DFT results

Formula	Space group	System	Theory	Remark	Result	experiment
cubic CaZn3Se4	P-43m, No. 215	-	r2SCAN	-	energy of formation -1.06 eV per atom	-
rhombohedral Zn4SSeTe2	R3m, No. 160	-	Stillinger-Weber (force field)	-	lowest optical phonon at the zone centre (negative if imaginary) 48.79 cm⁻¹	-
Si4GeSn3	Amm2	-	LDA	-	shear modulus (Hill average) 43.22 GPa; Young's modulus (Hill average) 107.2 GPa; Poisson's ratio (Hill average) 0.240; Vickers hardness (empirical estimate) 6.527 GPa; longitudinal speed of sound in a polycrystal 5.237 km/s; transverse speed of sound in a polycrystal 3.064 km/s	-
monoclinic BaBi2S2O4	C2, No. 5	-	r2SCAN+D3(BJ)	-	hole mass (harmonic mean over directions) 1.950 m_e	-
tetragonal Rh5Ni	P4/mmm, No. 123	-	rVV10	-	density of states within about 0.4 eV of the Fermi level 1.528 states/eV per atom	-
rhombohedral LiLaAg2	R-3m, No. 166	-	PBEsol	-	bulk modulus 54 GPa	-
ZrSnO4	P21/c	-	r2SCAN	without LO-TO splitting	top optical phonon 764 cm⁻¹	-
MnGeF6	P-1	-	PBEsol+DMFT	-	computed band gap 4.87 eV	-
orthorhombic PbMg3SSe3	Pmm2, No. 25	-	OFR2	-	mean electron mass 0.50 electron masses	-
orthorhombic SrO2	Immm, No. 71	-	LDA	-	volume 14.4 Å³ per atom	SrO2 (I4/mmm): volume 13.76 Å³/atom (diffraction)
tetragonal Co2STe	P-4m2, No. 115	-	r2SCAN	-	density of states within about 0.2 eV of the Fermi level 0.731 states/eV per atom; mean Fermi velocity 3.072 10⁵ m/s	-
cubic HfAuAgZn	F-43m, No. 216	-	PET-OMat-S (machine-learned potential)	-	lowest optical phonon at the zone centre (negative if imaginary) 94.56 cm⁻¹	-
HfZrCN	I41md	-	r2SCAN	-	energy of formation -1.58 eV per atom	-
Mg2RuH6	Fm-3m	-	GW (G0W0@PBE)	-	computed band gap 4.29 eV	-
tetragonal TiW2Sb	P4_2/mmc, No. 131	-	BEEF-vdW	-	energy of formation 0.08 eV per atom	-
trigonal Ga2Al2PN3	P3m1, No. 156	-	r2SCAN	-	computed band gap 0.00 eV	-
Mn3Ga2Al	Cmmm	-	PBEsol	-	lowest optical phonon at the zone centre (negative if imaginary) 161.4 cm⁻¹	-
pyrochlore Ca2Ta2O7	-	uniaxially strained by -4.5% along [111]	r2SCAN	-	energy relative to the unstrained cell 24.12 meV/atom; uniaxial stress, positive in tension -13.22 GPa	-
InGa4AsBi4	R3m	-	OFR2	-	density of states within about 0.2 eV of the Fermi level 0.128 states/eV per atom	-
tetragonal InAl4N5	I-4m2, No. 119	-	r2SCAN	without LO-TO splitting	top optical phonon 828 cm⁻¹	-
Li3CuCl4	I-42m	-	PET-OMat-S (machine-learned potential)	-	lowest optical phonon at the zone centre (negative if imaginary) 66.92 cm⁻¹	-
rhombohedral NbS2	R-3m, No. 166	-	BEEF-vdW	-	volume 21.3 Å³ per atom	-
cubic CoAlSb	F-43m, No. 216	-	LDA	without LO-TO splitting	top optical phonon 272 cm⁻¹	-
rhombohedral AlZn3GaSe6	R3m, No. 160	-	r2SCAN+D3(BJ)	-	density 5.159 g/cm³; mean distance to the nearest neighbour 2.429 Å; lattice constant a 3.885 Å; lattice constant c 56.63 Å; mean distance from the Al site to its 6 nearest neighbours 2.603 Å	-
MgCdZn3S5	R3m	+1% biaxial strain in the (0001) plane	r2SCAN+D4	-	volume 21.3 Å³ per atom	-
InGaO3	Cmc21	-0.75% uniaxial strain along [100]	rVV10	-	volume 12.9 Å³ per atom	unstrained InGaO3 (P63/mmc): volume 11.42 Å³/atom (diffraction)
orthorhombic La4Cu2LiZnSi4	Imm2, No. 44	-	SevenNet-l3i5 (machine-learned potential)	-	elastic Debye temperature 292.4 K	-
cubic SrCaAuAs	F-43m, No. 216	-	r2SCAN	-	elastic constant C44 18.10 GPa; Poisson's ratio (Hill average) 0.274; longitudinal speed of sound in a polycrystal 3.671 km/s; transverse speed of sound in a polycrystal 2.048 km/s; elastic Debye temperature 230.1 K	-
Ge2SiC	P-4m2	-	PBEsol	-	volume 16.3 Å³ per atom	-
trigonal AlSiO3	P-31m, No. 162	-	SevenNet-0 (machine-learned potential)	-	volume 11.3 Å³ per atom	-
PbSn3TeSe3	Amm2	-	SG4	doubtful: the cells may differ in a second way, such as a distortion that only some of them made, so their differences needn't come from the stated change	highest zone-centre vibration of the computed cell 138.0 cm⁻¹; energy of mixing from PbSn3Te4 and PbSn3Se4 in the Cmmm structure 14.84 meV/atom	-
Ba2ZrSnN4	I-4	-	optB88-vdW	-	elastic constant C33 68.42 GPa; elastic constant C44 37.98 GPa; Poisson's ratio (Hill average) 0.339; longitudinal speed of sound in a polycrystal 4.527 km/s; transverse speed of sound in a polycrystal 2.234 km/s; elastic Debye temperature 275.8 K	-